In the lab, NaAgC2 (P4/mmm) shows a highest zone-centre phonon of 1965 cm⁻¹ (powder, Raman). When NaAgC2 [P4/mmm, No. 123] is calculated with LDA (remark: without LO-TO splitting), the ω_max(Γ) is 2006 cm-1.

When ordered Ta0.5Nb0.5Ru2Pt [I4/mmm, No. 139] is calculated with PBEsol (remark: without LO-TO splitting), the ω_max(Γ) is 246 cm-1.

When Zn2HfO4 [C2/m, No. 12] is calculated with MACE-MPA-0+D3(BJ) (machine-learned potential) (remark: without LO-TO splitting), the ω_max(Γ) is 711 cm-1.

We ran HSE06 on Ti2ZnGe [P4/mmm] (remark: without LO-TO splitting) and found that its ω_max(Γ) is 335 cm-1.

When Nb2Pt [I4/mcm, No. 140] (-1.6% equibiaxial strain in (001)) is calculated with PBEsol (remark: without LO-TO splitting), the ω_max(Γ) is 264 cm-1.

When Ti3Cu2 [I4/mmm, No. 139] (in the unit cell of Zr3Cu2) is calculated with PBEsol (remark: without LO-TO splitting), the ω_max(Γ) is 177 cm-1.

We ran PET-MAD-S 1.6 (machine-learned potential) on ordered Ti0.5Zr0.5TaGe [I4mm, No. 107] (remark: without LO-TO splitting) and found that its ω_max(Γ) is 252 cm-1.

We ran MACE-MPA-0 (machine-learned potential) on C54 TiSi2 (-3.6% equibiaxial strain in (001)) (remark: without LO-TO splitting) and found that its ω_max(Γ) is 431 cm-1.

When GeC [P-6m2, No. 187] is calculated with GFN1-xTB (tight binding) (remark: without LO-TO splitting), the ω_max(Γ) is 906 cm-1.

When CdZn3Pb2O8 [R-3m] is calculated with PET-OMAD-S (machine-learned potential) (remark: without LO-TO splitting), the ω_max(Γ) is 569 cm-1.

We ran r2SCAN+D3(BJ) on ThOHBr [R-3m, No. 166] (in the unit cell of ThOHCl) (remark: without LO-TO splitting) and found that its ω_max(Γ) is 1326 cm-1.

When Sc2ZrZn6 [P6/mmm] is calculated with PBEsol (remark: without LO-TO splitting), the ω_max(Γ) is 235 cm-1.

We ran AM05 on L10 NiPt (remark: without LO-TO splitting) and found that its ω_max(Γ) is 264 cm-1.

We ran r2SCAN on ZnLaPt2Al2 [P-3m1, No. 164] (remark: without LO-TO splitting) and found that its ω_max(Γ) is 318 cm-1.

When AgHgAsO4 [I-4, No. 82] is calculated with MACE-MPA-0 (machine-learned potential) (remark: without LO-TO splitting), the ω_max(Γ) is 734 cm-1.

In the lab, NiSi (Pnma) shows a highest zone-centre phonon of 398 cm⁻¹ (film, Raman scattering at room temperature). When NiSi [P4/nmm, No. 129] is calculated with SevenNet-l3i5 (machine-learned potential) (remark: without LO-TO splitting), the ω_max(Γ) is 396 cm-1.

When Nb4Rh4Sn3Sb [P-43m] (+1% biaxial strain in the (111) plane) is calculated with PBEsol (remark: without LO-TO splitting), the ω_max(Γ) is 223 cm-1.

In experiments on Sn (β-Sn, I41/amd), the highest zone-centre phonon is 126.6 cm⁻¹ (Γ5 mode, zero-pressure value of fit to pressure data, Raman spectroscopy). We ran GFN1-xTB (tight binding) on β-Sn [I4_1/amd, No. 141] (+1% [100] uniaxial strain) (remark: doubtful; without LO-TO splitting) and found that its ω_max(Γ) is 253 cm-1.

We ran PBEsol on GeSi2 [P-3m1, No. 164] (-1.5% equibiaxial strain in (0001)) (remark: without LO-TO splitting) and found that its ω_max(Γ) is 503 cm-1.

In the lab, Lu2O3 (Ia-3) shows a highest zone-centre phonon of 612 cm⁻¹ (Raman). We ran PBEsol on Lu2O3 [Pnma] (remark: without LO-TO splitting) and found that its ω_max(Γ) is 614 cm-1.

We ran r2SCAN on PbCd5S6 [R3, No. 146] (remark: without LO-TO splitting) and found that its ω_max(Γ) is 308 cm-1.

We ran MACE-MPA-0 (machine-learned potential) on Ag2HgGeS2Te2 [C2, No. 5] (-4.5% [010] uniaxial strain) (remark: without LO-TO splitting) and found that its ω_max(Γ) is 304 cm-1.

When CaO3 [Aea2, No. 41] is calculated with PBEsol (remark: without LO-TO splitting), the ω_max(Γ) is 923 cm-1.

When K2CdSiTe4 [I-42m, No. 121] is calculated with WC (remark: without LO-TO splitting), the ω_max(Γ) is 334 cm-1.

When Mn5Fe [Cmmm, No. 65] is calculated with r2SCAN (remark: doubtful; without LO-TO splitting), the ω_max(Γ) is 308 cm-1.

We ran PBEsol on LiSrAs [P-6m2, No. 187] (remark: without LO-TO splitting) and found that its ω_max(Γ) is 408 cm-1.

When Cu2CdSnSTe3 [Cm, No. 8] (at p = 1.5 GPa) is calculated with r2SCAN (remark: without LO-TO splitting), the ω_max(Γ) is 300 cm-1.

When Sc2C [P-3m1, No. 164] (+0.5% equibiaxial strain in (0001)) is calculated with WC (remark: without LO-TO splitting), the ω_max(Γ) is 469 cm-1.

When Ga2Al2BN5 [R3m] is calculated with PET-OMAD-S (machine-learned potential) (remark: without LO-TO splitting), the ω_max(Γ) is 1100 cm-1.

We ran r2SCAN on MgCu2VTe4 [I-42m, No. 121] (in the unit cell of MgCu2SnTe4) (remark: without LO-TO splitting) and found that its ω_max(Γ) is 254 cm-1.

We ran r2SCAN on CoPt3 [C2/m] (+3.6% biaxial strain in the (001) plane) (remark: without LO-TO splitting) and found that its ω_max(Γ) is 195 cm-1.

When CaCu5-type SrPt5 (+1.2% equibiaxial strain in (10-10)) is calculated with r2SCAN (remark: without LO-TO splitting), the ω_max(Γ) is 206 cm-1.